PbSnSe2 [R-3m], (11-20) surface, 6.4 Å film by DFT (PBEsol) -> vacuum work function 4.2 eV
InCu₇O₄ [C2/m], N on the O site (3-fold site), substitution level 1/8 by DFT-LDA -> calculated gap between the highest occupied and lowest unoccupied levels 0.000 eV
ordered Si₀.₅Ge₀.₃₇₅Sn₀.₁₂₅ [P3m1], Al on the Si site (next to 4 Si), 25% Al-doped by WC -> average DOS within approximately ±0.4 eV of the Fermi level 0.242 states/eV per atom
AgAlS₂ [P3m1] by DFT (PBEsol) -> lattice parameter a 3.496 Å, unit-cell edge length c 6.754 Å [experiment: a = 3.5, c = 6.84 Å (diffraction)]
CdHgSTe [R3m], (11-20) surface, 4.4 Å film by DFT (PBEsol) -> E_vac − E_VBM 5.5 eV
NbIrSi [Pnma], (001) surface, 3.6 Å thin film by r2SCAN meta-GGA -> average DOS within approximately ±0.2 eV of the Fermi level 0.863 states/eV per atom
β-Si₃N₄, C on the N site (site 1 of 2), substitution level 1/16 by PBE0@PBE -> calculated gap between the highest occupied and lowest unoccupied levels 2.424 eV, max. atomic spin moment ms 0.228 μB
W₂AlN [P6₃/mmc], neutral W vacancy defect, 32-atom supercell by DFT (PBEsol) -> average DOS within approximately ±0.4 eV of the Fermi level 0.561 states/eV per atom
stishovite (SiO₂), (110) surface, 11.9 Å thin film by PBE+D3(BJ) -> EA 3.9 eV [experiment: SiO2 (phase not stated): electron affinity 0.9 eV]
ordered Hf₀.₅Ti₀.₅Si [P2₁/m], (010) surface, 5.5 Å thin film by DFT (PBEsol) -> specific surface energy 2.1 J m-2
Ti₂CrN₃ [P3̄m1], (101̄0) surface, 5.1 Å thin film by DFT (PBEsol) (remark: doubtful: the result may have an error that comes from the set-up or the analysis) -> max. atomic spin moment ms 0.720 μB
zinc-blende AlSb by PBE+D3(BJ) -> calculated minimum direct band gap 1.528 eV [experiment: smallest direct gap 2.3 eV (zincblende, 0 K, at zone centre)]
LiH [R3̄m], neutral H vacancy defect, H-rich chemical potentials, 54 atoms per supercell, biaxial ε∥ = -2.4% in (111) by MACE-MPA-0+D3(BJ) (machine-learned potential) -> defect formation enthalpy ΔHf 1.5 eV
Sb2Se3 [Pnma], sheet, 1 layer by PET-OMat-S+D3(BJ) (machine-learned potential) -> formation energy from the elements -0.1 eV per atom
Fe [Fm3̄m], (111) surface, 3.9 Å thin film by DFT (PBEsol) (remark: doubtful) -> specific surface energy 2.9 J m-2 [experiment: Fe (δ, Im-3m): mean surface energy 2.08 J/m² (polycrystal)]
ordered PbS₀.₅Se₀.₂₅Te₀.₂₅ [R3m], (112̄0) surface, 11.0 Å thin film by DFT (PBE) -> EA 3.8 eV